Simulation summary

DFT-PBE run on V₃S₄ (vanadium sulfide) (C2/m, #12), NM calculation finished: mean atomic volume = 15 Å^3/atom [lab value: V3S4 (C2/m): volume = 15.62 Å³/atom (diffraction)]
MACE-MPA-0 (machine-learned potential) run on trigonal Te (P3121) (remark: doubtful: it relaxed to a cell whose proportions differ from the given one's by over 8%) finished: G_VRH = 10.02 GPa, E_VRH = 27.85 GPa, elastic stiffness coefficient c11 = 54.85 GPa, elastic stiffness coefficient c12 = 32.11 GPa, elastic stiffness coefficient c13 = 38.40 GPa, elastic stiffness coefficient c33 = 48.56 GPa [lab value: shear modulus = 15.4 GPa, Young's modulus = 41 GPa, C11 = 32.7 GPa (trigonal, single crystal), C12 = 9 GPa (single crystal, 293 K, ultrasonic), C13 = 25 GPa (single crystal, 295 K, sound velocity), C33 = 72.2 GPa (trigonal, single crystal)]
PET-MAD-S 1.6+D3(BJ) (machine-learned potential) run on Bi₃Te₂Se (P3m1, #156), -2.4% (0001) biaxial strain finished: mean atomic volume = 33 Å^3/atom
optB88-vdW run on BiVO₂Se₂ (Cmmm, #65) finished: net magnetization = 0.1 μ_B/atom
DFT (LDA) run on RuIr₃O₈ (ruthenium iridium oxide) (C2/m, #12), strained +1.5% in shear between [001] and [100] finished: near-Fermi-level density of states (DOS, window half-width ≈ 0.4 eV) = 0.453 states/eV per atom, total energy per atom referenced to zero strain = 1.749 meV per atom, shear stress = 3.678 GPa
DFT-PBE run on ScB₂AlN₄ (P4̄2m, #111) finished: CBM effective mass = 0.55 m_e
DFT-PBE run on Ga (Cmce, #64), +2.4% (100) biaxial strain finished: softest optical mode frequency at q = 0 (negative if unstable) = 79.14 cm⁻¹
DFT-PBEsol run on Si₂GeSn (Cm, #8), uniaxially strained by +0.5% along [100] finished: longest Si–X distance (X = first-shell neighbor) = 2.598 angstrom, average transverse strain = -0.147 %
SevenNet-l3i5+D3(BJ) (machine-learned potential) run on PbSi₅N₈ (R3̄m, #166) finished: elastic stiffness coefficient c44 = 164.8 GPa, Poisson's ratio (Voigt–Reuss–Hill average) = 0.215, polycrystalline P-wave velocity = 8.843 km/s, shear sound speed (polycrystalline) = 5.329 km/s, θD^el = 830.0 K
PET-MAD-S 1.6 (machine-learned potential) run on Ge₂BiSb₃Te₈ (R3m, #160), +1% (0001) biaxial strain finished: mean atomic volume = 31 Å^3/atom
HSEsol run on Cd2PCl, sheet (remark: doubtful) finished: ionization potential (IP) = 5.1 eV
DFT-PBEsol run on MnP-type FeP (Pnma, #62), -3% (010) biaxial strain finished: maximum atom-resolved spin moment = 0.557 Bohr magnetons [lab value: unstrained FeP (Pnma): ordered moment = 0.37 μB (for Fe, 4.2 K, Fe II site)]
PET-OMAD-S (machine-learned potential) run on SnGe₂SeTe₂ (P3m1, #156), -0.75% (0001) biaxial strain finished: total energy per atom referenced to zero strain = 0.766 meV per atom, mean in-plane normal stress in the tension-positive convention = -0.534 GPa
rigid-ion Morse (force field) run on anatase-type ZrO₂, uniaxially strained by +3% along [001] finished: total energy per atom referenced to zero strain = 7.030 meV per atom, uniaxial stress (tension positive) = 5.265 GPa
vdW-DF run on MgI₂ (magnesium iodide) (R3̄m, #166) finished: softest optical mode frequency at q = 0 (negative if unstable) = 61.94 cm⁻¹
PET-OMAD-S (machine-learned potential) run on intermetallic Zr₂Ga₃Al₃ (I4̄m2, #119), -1.6% (001) biaxial strain finished: total energy per atom referenced to zero strain = 5.661 meV per atom, mean in-plane normal stress in the tension-positive convention = -3.497 GPa